Computed values

P₄TeTi₂ in P6̄m2 / DFT (PBEsol) / mass density 3.451 g/cm3 / mean nearest-neighbour distance 2.387 Å / a 4.328 Å / lattice constant c 10.30 Å / mean Te-site bond distance (CN = 3) 2.499 Å
alpha-SnTe / PET-OMat-S (machine-learned potential) / mean atomic volume 33.2 Å³/atom [observed: SnTe (Fm-3m): volume 31.45 Å³/atom (diffraction)]
Br₄MgSr in R3̄m / DFT (PBE) / minimum optical phonon frequency ω_min at the Γ point (imaginary modes negative) -129.1 cm-1 / mean high-frequency relative permittivity 3.657 / isotropically averaged refractive index n(λ → ∞) 1.912 / ne − no -0.042
Ga₃N₆Sc₂Y in P3m1, under an applied pressure of 9 GPa / DFT (PBEsol) / theoretical band gap Eg 0.63 eV
TiW in Pm3̄m, +0.5% isotropic strain within the (001) plane / EAM (force field) / mean atomic volume 16.6 Å³/atom
AgInFe2Te4 in I-42m / DFT (PBEsol) / heat of formation 0.05 eV per atom
α-OPb in P4/nmm / PBE+D3(BJ) / theoretical band gap Eg 1.27 eV [observed: band gap 1.94 eV (300 K, optical absorption)]
HfTe₂ in P3̄m1 / PBE+D3(BJ) / mean atomic volume 28.6 Å³/atom
HfTa4C2N3 in R3m, at 8 GPa / PET-MAD-S 1.6 (machine-learned potential) / mean atomic volume 10.8 Å³/atom
In3GaSe4 in P3m1 / PBEsol+D3(BJ) (remark: doubtful: it includes the strain energy of another functional's geometry) / heat of formation -0.43 eV per atom
cubic perovskite GaLaO₃ / HSE06@PBE / theoretical band gap Eg 5.05 eV [observed: GaLaO3 (Pnma): band gap 4.4 eV]
Li₂MoO₆Sn in R3̄, (0001)-plane biaxial strain: -4.5%, cell clamped out of plane / DFT-LDA / minimum optical phonon frequency ω_min at the Γ point (imaginary modes negative) 176.8 cm-1
protoenstatite (MgO₃Si), (001)-plane biaxial strain: +2.4%, cell clamped out of plane / DFT-LDA / theoretical minimum direct energy gap 4.515 eV [observed: unstrained MgO3Si (enstatite, Pbca): band gap 8.8 eV (300 K, normal-incidence specular reflectance)]
Co2WMoO8 in P2, -1.2% uniaxial strain along [100] / PBEsol+U / theoretical band gap Eg 0.00 eV
Ge₃V in Pm3̄n, uniaxially strained by -0.75% along [111] / DFT (PBEsol) (remark: doubtful) / spin polarization ratio near the Fermi energy -39.74 %
AlO₃V in R3c, magnetic ordering: ferromagnetic / DFT (r2SCAN) (remark: doubtful: it includes the strain energy of another functional's geometry) / heat of formation -2.97 eV per atom